Within r2SCAN+D3(BJ), CdNSe3 (space group R-3) is found to have an average volume per atom of 21.0 Å3/atom.
Within hybrid DFT (HSE06), Hf2Nb2CN3 (space group P-3m1) is found to have an average volume per atom of 11.2 Å3/atom.
Ag2HgSiS2Se2 (space group C2) was studied in PBEsol+D3(BJ) (remark: doubtful: the gap is so narrow that the bands may be inverted), where its orientationally averaged effective hole mass (harmonic average) equals 0.918 m_0.
ZrAuIn (space group P63mc) was studied in SevenNet-l3i5 (machine-learned potential), where its E_f equals -0.46 eV per atom.
LaLuAg2Cu2Zn6 (space group Imm2) ((010) biaxial strain, ε = -1.6%) was studied in r2SCAN+SOC, where its calculated band gap equals 0.00 eV.
BiTeF (space group P63mc) (+2% biaxial strain in the (0001) plane) was studied in DFT (PBEsol), where its E_strained − E_unstrained equals 4.730 meV per atom and its average in-plane stress (σ_xx + σ_yy)/2 (tensile > 0) equals 1.385 GPa.
MgInAlSe3S (space group P1) was studied in DFT (PBEsol), where its low-frequency dielectric constant equals 8.9.
Be2SSe (space group P-4m2) was studied in hybrid DFT (HSE06), where its calculated minimum direct band gap equals 3.657 eV.
Within PET-OMat-S (machine-learned potential), CuZnBi (space group F-43m) (using the CuSnBi cell parameters) is found to have a lowest zone-center optical phonon frequency (negative if imaginary) of 29.55 cm⁻¹.
Ba3MgTe4 (space group Pm-3m) was studied in DFT (PBEsol), where its average volume per atom equals 39.0 Å3/atom.
AlB5Sb5As (space group Pm) was studied in DFT (PBEsol), where its average volume per atom equals 18.7 Å3/atom.
NiSi (space group C2/m) was studied in DFT (PBEsol), where its average volume per atom equals 12.4 Å3/atom. When NiSi (Pnma) is measured, the volume is 12.10 Å³/atom (diffraction).
La2CoCuC (space group P4/mmm) was studied in hybrid DFT (HSE06), where its E_f equals -0.10 eV per atom.
YCu3AgZn2 (space group Fmm2) was studied in AM05, where its near-Fermi-level density of states (DOS, window half-width ≈ 0.4 eV) equals 0.426 states/eV per atom.
Li2YBiTe4 (space group P2/m) was studied in hybrid DFT (HSE06), where its unit-cell edge length a equals 7.486 angstrom, its lattice constant b equals 4.352 angstrom, its c-axis length equals 7.570 angstrom, its mass density equals 5.879 g/cm3, its average nearest-neighbor distance equals 3.052 angstrom and its β (conventional cell) equals 109.7 degrees.
Within BLYP+U, BeZn2S3 (space group Imm2) is found to have a calculated band gap of 2.64 eV.
Within r2SCAN+D3(BJ)-ATM, 8H-silicon carbide (uniaxial strain ∥ [1-100]: +3%, transverse dimensions constant) is found to have a lowest zone-center optical phonon frequency (negative if imaginary) of 113.4 cm⁻¹, a ⟨ε_∞⟩ of 6.662 and an orientationally averaged refractive index in the long-wavelength limit of 2.581. Measurements on unstrained SiC (3C, F-43m) find an electronic permittivity of 6.52 (300 K). Measurements on unstrained SiC (phase not stated) find a refractive index of 2.65 (powder).
Within DFT (PBEsol), Cu2CdGeSSe3 (space group Cm) (under an applied pressure of 4 GPa) is found to have an average volume per atom of 20.7 Å3/atom.
Within MN12-SX, Tl3VO4 (thallium(I) orthovanadate) (space group Imm2) (under uniaxial strain of -0.75% in the [100] direction) is found to have a calculated band gap of 3.42 eV.
Within r2SCAN+D3(BJ), CdZn3TeSSe2 (space group Amm2) (remark: doubtful: it includes the strain energy of another functional's geometry) is found to have an E_mix (ref. CdZn3S2Se2 and CdZn3Te2Se2, both Amm2) of 56.87 meV per atom.
BSiPN4 (space group R3) was studied in r2SCAN+D4, where its calculated minimum direct band gap equals 5.237 eV.
Within PET-OMat-S (machine-learned potential), ScNi2Si (space group P63/mmc) is found to have a polycrystalline shear modulus in the Voigt-Reuss-Hill approximation of 65.60 GPa, a VRH Young's modulus of 169.9 GPa, an elastic constant C11 of 264.3 GPa, an elastic constant C12 of 120.2 GPa, an elastic constant C13 of 82.02 GPa and an elastic constant C33 of 181.2 GPa.
Ti3InN (space group Pm-3m) was studied in rVV10, where its average volume per atom equals 15.0 Å3/atom.
Within DFT (PBEsol), Ti3GaC (space group Pm-3m) is found to have a lowest zone-center optical phonon frequency (negative if imaginary) of 166.1 cm⁻¹.
Within DFT (r2SCAN), BaCa2SeO6 (space group R-3) ((0001) biaxial strain, ε = -1%) is found to have a unit-cell edge length a of 5.920 angstrom, a c-axis length of 13.87 angstrom, a mass density of 4.643 g/cm3, an average nearest-neighbor distance of 1.991 angstrom, a shortest Se–X distance (X in the first shell) of 1.812 angstrom and a d_max from Se to its first coordination shell of 1.812 angstrom.
Within PET-MAD-S 1.6 (machine-learned potential), TaNbVSi6 (space group P2) is found to have a polycrystalline shear modulus in the Voigt-Reuss-Hill approximation of 141.8 GPa, a VRH Young's modulus of 331.9 GPa, a Poisson's ratio (Hill) of 0.170, a longitudinal wave speed c_L in a polycrystal of 7.340 km/s, a speed of sound (shear waves, polycrystal) of 4.629 km/s and a Debye temperature from elastic constants of 633.1 K.
Within rVV10, VWMo2S6Se2 (space group P1) is found to have an average volume per atom of 18.9 Å3/atom.
NbRuPdCu (space group Pmmm) was studied in DFT (PBEsol), where its bulk elastic modulus equals 234 GPa.
Within DFT (r2SCAN), Ba4Zn5Bi (space group C2/m) is found to have a bulk elastic modulus of 27 GPa.
WAs2 (tungsten diarsenide) (space group C2/m) ((001) biaxial strain, ε = +0.5%) was studied in DFT (PBEsol), where its calculated band gap equals 0.00 eV.
CdHgZn2S4 (space group P3m1) was studied in DFT (r2SCAN), where its E_f equals -0.73 eV per atom.
Sc2YAl2N5 (space group R3m) was studied in r2SCAN+D3(BJ), where its E_f equals -1.76 eV per atom.